Computed values

- Al4Au2Sr3 [C2/m]: r2SCAN unscreened Drude plasma frequency ħω_p 3.38 eV, smallest principal Drude plasma energy ħω_p 2.23 eV, lowest plasmon energy 9.97 eV, localised surface plasmon Q factor (−ε_1/ε_2) for 633 nm light 0.40, α_s (opaque sample) 42 %, luminous transmittance of a 10 nm thick film 35 %
- C4H18CaCl2O8 [C2/c]: r2SCAN+rVV10 bulk/shear modulus ratio 2.42, v_l 4.48 km s⁻¹, transverse speed of sound 2.31 km s⁻¹, Debye sound velocity v_D 2.59 km s⁻¹, θ_D 371 K, minimum lattice thermal conductivity 1.2 W/(m K)
- Rh5CrSc2B2 [P4/mbm]: r2SCAN average Bader volume per Sc atom 9.9 Å3, average Bader volume per Cr atom 11.1 Å3, average Bader volume per Rh atom 17.5 Å3, average Bader volume per B atom 7.4 Å3
- Y3PtZn3Si2 [P-62m]: r2SCAN C11 143 GPa, C12 38.6 GPa, C13 90.5 GPa, C33 152 GPa, C44 81.4 GPa
- Sn2PaBr8 [C2/m]: r2SCAN+rVV10 local magnetic moment on Pa 0.97 μB
- Mg2Ga2Te2S3 [P-3m1]: r2SCAN+rVV10 modulus of the gallium nuclear quadrupole coupling e²Qq/h 29.8 MHz, max. NQR freq. (Ga) 14.9 MHz, V_zz at the Te nucleus -12.6 ×10²¹ V/m², tellurium electric field gradient (EFG) asymmetry parameter 0.00
- CoBa2Cl6 [P2_1/c]: r2SCAN+U+rVV10 C44 13.9 GPa, C55 11.5 GPa, C66 22.7 GPa, C15 5.3 GPa, C25 -2.8 GPa, C35 -3.1 GPa
- InAg6Mg [Amm2]: r2SCAN electronic DOS at the Fermi energy 0.30 per eV per atom
- FrK4F5 [C2/m]: r2SCAN formation energy per atom -2.87 eV per atom
- Bi2Sr2RbCs [P4mm]: r2SCAN+rVV10 conduction-band effective mass 0.20 m_e
- Sc3AgAu [Cmcm]: r2SCAN (remark: metallic, and in good metals electrons carry most of the heat) bulk/shear modulus ratio 2.42, v_l 4.35 km s⁻¹, transverse speed of sound 2.25 km s⁻¹, Debye sound velocity v_D 2.52 km s⁻¹, θ_D 273 K, minimum lattice thermal conductivity 0.65 W/(m K)
- Mo4Hf9B [P6_3/mmc]: r2SCAN average volume per atom 19.1 Å3/atom; vs expt.: volume 19.27 Å³/atom (diffraction)